We ran HSE06 on Zr2TiCu [P4/mmm] and found that its density of states within about 0.2 eV of the Fermi level is 0.507 states/eV per atom and its mean Fermi velocity is 3.634 10⁵ m/s.

We ran r²SCAN on VIr [#63] and found that its density of states within about 0.2 eV of the Fermi level is 0.539 states/eV per atom.

When ZrTi2Cu [P4/mmm] is calculated with r2SCAN+rVV10, the density of states within about 0.2 eV of the Fermi level is 0.935 states/eV per atom, the mean Fermi velocity is 2.158 10⁵ m/s, the Drude plasma energy (mean over directions) is 2.834 eV, the Drude plasma energy (in the basal plane) is 3.208 eV, the Drude plasma energy (along c) is 1.872 eV and the resistivity times mean free path, ρλ (mean over directions) is 17.84 10⁻¹⁶ Ω m².

When BaIrNiCu [#160] (under biaxial strain of +1.6% in the (0001) plane, other dimensions fixed) is calculated with LDA, the density of states within about 0.2 eV of the Fermi level is 0.828 states/eV per atom, the mean Fermi velocity is 2.112 10⁵ m/s, the energy relative to the unstrained cell is 10.50 meV/atom and the mean in-plane stress, positive in tension is 5.145 GPa.

When Nb2S [P4/nmm] is calculated with HSE06+D3(BJ), the density of states within about 0.2 eV of the Fermi level is 0.439 states/eV per atom.

We ran rev-vdW-DF2 on Ta₄NbW [#12] and found that its density of states within about 0.2 eV of the Fermi level is 1.146 states/eV per atom.

When Fe₃Ga [#71] (-1% [010] uniaxial strain) is calculated with SCAN, the density of states within about 0.2 eV of the Fermi level is 0.499 states/eV per atom, the mean Fermi velocity is 4.477 10⁵ m/s, the spin polarisation near the Fermi level is -36.33 % and the largest spin moment on one atom is 2.631 μB. In experiments on unstrained Fe3Ga (Fm-3m), the ordered moment is 2.5 μB (for Fe).

We ran PBEsol on MgPd₅ [#65] (ε_biax = +2.4% in the (001) plane) and found that its density of states within about 0.2 eV of the Fermi level is 1.056 states/eV per atom, its energy relative to the unstrained cell is 7.233 meV/atom and its mean in-plane stress, positive in tension is 2.918 GPa.